DFT results

formula; space group; case; method; remark; highest zone-center phonon [cm-1]; expt.
KMgAs (potassium magnesium arsenide); P4/nmm; -; DFT-PBE; without LO-TO splitting; 290; -
oldhamite (calcium sulfide); -; -1.2% (111) biaxial strain; DFT-PBE; without LO-TO splitting; 224; unstrained CaS (Fm-3m): highest zone-centre phonon 229 cm⁻¹ (single crystal, infrared reflection)
InSe; -; sheet, +3% biaxial strain in its plane; DFT-PBE; without LO-TO splitting; 204; -
ReO3-type molybdenum trioxide; Pm-3m; lattice fixed to that of ReO3; DFT-r2SCAN; without LO-TO splitting; 546; unstrained MoO3 (Pnma): highest zone-centre phonon 1000 cm⁻¹ (298 K, b_u Mo-O1 stretch, infrared spectroscopy)